First-principles data

tetrataenite (NiFe), +0.5% biaxial strain in the (110) plane / HSE06 hybrid DFT (remark: doubtful: it relaxed to a cell whose proportions differ from the given one's by over 8%; without LO-TO splitting) / highest phonon wavenumber at q = 0 (without LO–TO splitting) 254 cm^-1
NiPtAl2 (P4/mmm, #123), +1.6% uniaxial strain along [001], other dimensions held / r2SCAN meta-GGA (remark: without LO-TO splitting) / highest phonon wavenumber at q = 0 (without LO–TO splitting) 334 cm^-1
alpha-SnS (Pnma), at 4 GPa / r2SCAN meta-GGA (remark: without LO-TO splitting) / highest phonon wavenumber at q = 0 (without LO–TO splitting) 297 cm^-1
YCu4Zn2 (I4/mmm, #139), +2.25% biaxial strain in the (001) plane, other dimensions held / HSE06 hybrid DFT (remark: without LO-TO splitting) / highest phonon wavenumber at q = 0 (without LO–TO splitting) 247 cm^-1
Al4NP2Sb (P-4m2, #115) / DFT (PBEsol) (remark: without LO-TO splitting) / highest phonon wavenumber at q = 0 (without LO–TO splitting) 474 cm^-1
ordered Mg0.25Cd0.75Te (I-42m, #121) / PET-OMAD-S (machine-learned potential) (remark: without LO-TO splitting) / highest phonon wavenumber at q = 0 (without LO–TO splitting) 242 cm^-1
Na2Hf2O5 (C2/m, #12), +1.5% uniaxial strain along [100], other dimensions held / r2SCAN meta-GGA (remark: without LO-TO splitting) / highest phonon wavenumber at q = 0 (without LO–TO splitting) 796 cm^-1
HBr phase III / optB86b-vdW (remark: without LO-TO splitting) / highest phonon wavenumber at q = 0 (without LO–TO splitting) 2170 cm^-1
LiScAuAl (F-43m, #216) / HSE12s (remark: without LO-TO splitting) / highest phonon wavenumber at q = 0 (without LO–TO splitting) 382 cm^-1
Hf3B4 (Immm) / DFT (PBEsol) (remark: without LO-TO splitting) / highest phonon wavenumber at q = 0 (without LO–TO splitting) 742 cm^-1
Xe (P63/mmc, #194) / rVV10 (remark: without LO-TO splitting) / highest phonon wavenumber at q = 0 (without LO–TO splitting) 55 cm^-1
Ba4Y3LuO10 (Cm, #8) / DFT (PBEsol) (remark: without LO-TO splitting) / highest phonon wavenumber at q = 0 (without LO–TO splitting) 643 cm^-1
chalcopyrite CdSiAs2 (I-42d, #122), +2% biaxial strain in the (100) plane, other dimensions held / HSE06 hybrid DFT (remark: without LO-TO splitting) / highest phonon wavenumber at q = 0 (without LO–TO splitting) 377 cm^-1
LaYBi2 (R-3m, #166) / HSE06 hybrid DFT (remark: without LO-TO splitting) / highest phonon wavenumber at q = 0 (without LO–TO splitting) 161 cm^-1
Ba2ZrGeO6 (Fm-3m, #225) / DFT (PBEsol) (remark: without LO-TO splitting) / highest phonon wavenumber at q = 0 (without LO–TO splitting) 749 cm^-1
2H-WS2, +2.25% shear strain between [0001] and [1-100] / r2SCAN+D3(BJ) (remark: without LO-TO splitting) / highest phonon wavenumber at q = 0 (without LO–TO splitting) 445 cm^-1 [experimental value: unstrained WS2 (P63/mmc): highest zone-centre phonon = 438.3 cm⁻¹ (powder, 300 K, infrared reflectance)]
YAuSn (P63mc, #186) / SevenNet-l3i5 (machine-learned potential) (remark: without LO-TO splitting) / highest phonon wavenumber at q = 0 (without LO–TO splitting) 148 cm^-1
HgZn4S3Te2 (Imm2, #44) / PET-OMat-S+D3(BJ) (machine-learned potential) (remark: without LO-TO splitting) / highest phonon wavenumber at q = 0 (without LO–TO splitting) 292 cm^-1
MgY3C (Pm-3m, #221), +3% uniaxial strain along [110] / SevenNet-0 (machine-learned potential) (remark: without LO-TO splitting) / highest phonon wavenumber at q = 0 (without LO–TO splitting) 343 cm^-1
Sr3Ag2Cu2P4 (P-3m1, #164) / HSE06 hybrid DFT (remark: without LO-TO splitting) / highest phonon wavenumber at q = 0 (without LO–TO splitting) 314 cm^-1
V3C2N (Immm, #71), +1.5% biaxial strain in the (001) plane / GFN1-xTB (tight binding) (remark: without LO-TO splitting) / highest phonon wavenumber at q = 0 (without LO–TO splitting) 508 cm^-1
Au3Cu (I4/mmm) / DFT (PBEsol) (remark: without LO-TO splitting) / highest phonon wavenumber at q = 0 (without LO–TO splitting) 165 cm^-1
PtZn2Ga (P4/mmm) / HISS (remark: without LO-TO splitting) / highest phonon wavenumber at q = 0 (without LO–TO splitting) 239 cm^-1
TaW5Ti2 (I4/mmm, #139) / HSE06 hybrid DFT (remark: without LO-TO splitting) / highest phonon wavenumber at q = 0 (without LO–TO splitting) 297 cm^-1
β-RbSiH3 / PET-OMAD-S (machine-learned potential) (remark: without LO-TO splitting) / highest phonon wavenumber at q = 0 (without LO–TO splitting) 1855 cm^-1
La3LuS6 (P3m1, #156) / DFT (PBEsol) (remark: without LO-TO splitting) / highest phonon wavenumber at q = 0 (without LO–TO splitting) 293 cm^-1
MgIn2S4 (P-42m), on the lattice of MgIn2Se4 / HSE06 hybrid DFT (remark: without LO-TO splitting) / highest phonon wavenumber at q = 0 (without LO–TO splitting) 301 cm^-1
CdHgZn2S4 (R3m) / Stillinger-Weber (force field) (remark: without LO-TO splitting) / highest phonon wavenumber at q = 0 (without LO–TO splitting) 451 cm^-1
La4CuIn3 (Pmm2, #25), +1% uniaxial strain along [010], other dimensions held / PET-OMat-S (machine-learned potential) (remark: without LO-TO splitting) / highest phonon wavenumber at q = 0 (without LO–TO splitting) 148 cm^-1
KIrSe2 (P-3m1) / HSE06 hybrid DFT (remark: without LO-TO splitting) / highest phonon wavenumber at q = 0 (without LO–TO splitting) 229 cm^-1
HfNi5 (Cmmm) / r2SCAN meta-GGA (remark: without LO-TO splitting) / highest phonon wavenumber at q = 0 (without LO–TO splitting) 266 cm^-1
SnHfSiGeO7 (P1, #1) / r2SCAN meta-GGA (remark: without LO-TO splitting) / highest phonon wavenumber at q = 0 (without LO–TO splitting) 954 cm^-1